Computed values

Q: What does r²SCAN give for CrGa$_{4}$Ge (Pnnm, No. 58)?
A: The formation energy from the elements is 0.00 eV/atom.

Task: estimate the r²SCAN+rVV10 result for SbAs (Pnma, No. 62).
Answer: magnetization M 0.00 Bohr magnetons per atom

Q: What does r²SCAN give for a (310) slab of rutile NiO$_{2}$ (remark: perhaps lowered by a distortion)?
A: The surface formation energy is 1.00 J m⁻².

Q: What does r²SCAN+rVV10 give for Bi$_{3}$GaTe$_{6}$ (R$\bar{3}$m, No. 166)?
A: The formation energy from the elements is -0.22 eV/atom.

Q: What does r²SCAN+rVV10 give for LaYSiS$_{5}$ (P4/nmm, No. 129)?
A: The magnetization M is 0.00 Bohr magnetons per atom.

Task: estimate the r²SCAN result for Mn$_{2}$CoB$_{4}$ (Pmmm, No. 47).
Answer: bulk modulus B$_{0}$ 221 GPa

Task: estimate the r²SCAN result for Ca$_{3}$TiN$_{3}$ (Cmcm, No. 63).
Answer: magnetization M 0.00 Bohr magnetons per atom

Task: estimate the r²SCAN result for a (11$\bar{2}$2) slab of Nb$_{2}$MnFe$_{3}$ (P6$_{3}$/mmc, No. 194).
Answer: surface formation energy 2.57 J m⁻²

Task: estimate the optB86b-vdW result for CuBi (Cmcm, No. 63).
Answer: theoretical density 9.78 g cm⁻³, energy relative to competing phases 145 meV atom⁻¹ and DOS at E$_{F}$ 0.40 per eV per atom

Experimentally, WB4 (hexagonal hP10, P63/mmc) has a bulk modulus of 262.5 GPa (single crystal, 295 K, single-crystal X-ray diffraction under pressure to 54 GPa).
Q: What does r²SCAN give for WB4 (Immm)?
A: The bulk modulus B$_{0}$ is 300 GPa.

Q: What does r²SCAN+U+rVV10 give for delafossite CuGaO$_{2}$ (R$\bar{3}$m, No. 166)?
A: The magnetization M is 0.00 Bohr magnetons per atom.

Q: What does r²SCAN give for CuIr2O5 (Pmma)?
A: The theoretical density is 9.98 g cm⁻³, the energy relative to competing phases is 57 meV atom⁻¹, the cohesive energy (E$_{coh}$) is 4.89 eV/atom and the DOS at E$_{F}$ is 0.46 per eV per atom.

Q: What does r²SCAN give for ordered K$_{0.5}$Na$_{0.5}$TiTe$_{2}$ (P$\bar{3}$m1, No. 164)?
A: The mean atomic volume is 28.8 Å^3/atom.

Q: What does r²SCAN+DMFT at 600 K with a fixed double counting, paramagnetic give for Ni$_{4}$B$_{3}$ (Pnma, No. 62)?
A: The paramagnetic DMFT band gap is 0.0 eV, the DFT+DMFT mass enhancement factor is 1.20, the γ$_{DMFT}$ per f.u. is 7.8 mJ/(mol K²), the largest equal-time local moment along one axis in DMFT is 1.04 μ_B and the largest dynamically screened local magnetic moment along a single axis in the paramagnetic phase (DMFT) is 0.04 μ_B.

Task: estimate the r²SCANh result for Gd2S3-type Y$_{2}$O$_{3}$ (Pnma, No. 62).
Answer: magnetization M 0.00 Bohr magnetons per atom

Q: What does r²SCAN+U give for MnVO$_{4}$ (P2$_{1}$, No. 4)?
A: The theoretical density is 4.48 g cm⁻³ and the energy relative to competing phases is 29 meV atom⁻¹.

Q: What does r²SCAN give for W3Be4B4 (I4/mmm)?
A: The theoretical density is 10.71 g cm⁻³, the energy relative to competing phases is 73 meV atom⁻¹, the cohesive energy (E$_{coh}$) is 6.03 eV/atom and the DOS at E$_{F}$ is 0.27 per eV per atom.

Task: estimate the HSEsol result for Rb$_{2}$ZnSb$_{2}$Te$_{5}$ (Pnma, No. 62).
Answer: computed E$_{g}$ (direct) 1.29 eV, theoretical density 5.25 g cm⁻³ and energy relative to competing phases -14 meV atom⁻¹

Task: estimate the r²SCAN result for Ca$_{2}$Ru$_{3}$O$_{8}$ (C2/m, No. 12).
Answer: stabilisation energy of the lowest-energy order found (collinear or non-collinear) with respect to the candidate's own magnetic order 0.0 meV per magnetic atom, noncollinear stabilization energy with the crystal structure held fixed 0.0 meV per magnetic atom, energy lowering from the most stable collinear to a non-collinear spin structure 0.0 meV per magnetic atom, E(lowest coplanar or collinear) − E(noncoplanar) 0.0 meV per magnetic atom, E$_{FM}$ − E$_{min}$ (minimum over collinear and non-collinear orders) 54 meV per magnetic atom and net magnetization after relaxing the spin orientations 0.00 T

Q: What does r²SCAN give for ZrTiGe2N5 (P-6m2) (remark: the magnetic order is undecided)?
A: The magnetization M is 0.00 Bohr magnetons per atom.

Task: estimate the r²SCAN+U result for CaCu$_{3}$O$_{4}$ (Pm$\bar{3}$n, No. 223).
Answer: formation energy from the elements -1.45 eV/atom

Task: estimate the the RPA on a reaction (on r²SCAN's orbitals) result for Rh3Pt5Zn4 (P4/mmm) (reaction: release_Zn).
Answer: ΔE$_{rxn}$ (RPA) for loss of Zn(s) 0.98 eV per Zn atom

Q: What does r²SCAN+U give for KFeO$_{2}$ (Pna2$_{1}$, No. 33)?
A: The net magnetization after relaxing the spin orientations is 0.00 T and the E$_{FM}$ − E$_{min}$ (minimum over collinear and non-collinear orders) is 300 meV per magnetic atom.

Q: What does r²SCAN give for ZrMoO$_{4}$ (P$\bar{4}$2$_{1}$m, No. 113) (remark: the magnetic order is undecided)?
A: The maximum local moment m$_{max}$ is 0.25 μ_B, the magnetic polarization J is 0.00 T, the absolute spin polarisation at the Fermi level is 0.00 % and the energy of the lowest non-ferromagnetic order relative to the ferromagnetic state is -1 meV per magnetic atom.

Q: What does r²SCAN+U give for FePdF$_{4}$ (P$\bar{3}$, No. 147)?
A: The theoretical density is 5.31 g cm⁻³, the energy relative to competing phases is 47 meV atom⁻¹ and the DOS at E$_{F}$ is 0.09 per eV per atom.

Task: estimate the r²SCAN result for LiNbO3-type ZnSnO3 (R3c).
Answer: mean atomic volume 11.2 Å^3/atom

Q: What does r²SCAN give for a (02$\bar{2}$1) slab of ZrTi$_{3}$CrMn$_{3}$Fe$_{4}$ (R3m, No. 160)?
A: The surface formation energy is 2.37 J m⁻².

Task: estimate the r²SCAN result for ordered Ga$_{0.2}$Al$_{0.8}$N (P3m1, No. 156).
Answer: formation energy from the elements -1.43 eV/atom

Task: estimate the r²SCAN result for LiMnNiGe (F$\bar{4}$3m, No. 216).
Answer: elastic shear modulus 63 GPa and E 161 GPa

Task: estimate the HSE result for Lu$_{6}$CdSnO$_{12}$ (Pcca, No. 54).
Answer: computed bandgap energy 4.01 eV

Q: What does HSE give for Sr$_{7}$Sc$_{6}$ZrO$_{18}$ (R$\bar{3}$, No. 148)?
A: The computed bandgap energy is 4.81 eV.

Task: estimate the HSE result for ordered Ba$_{0.5}$Ca$_{0.5}$ReO$_{3}$ (P4$_{2}$/nmc, No. 137).
Answer: mean atomic volume 12.5 Å^3/atom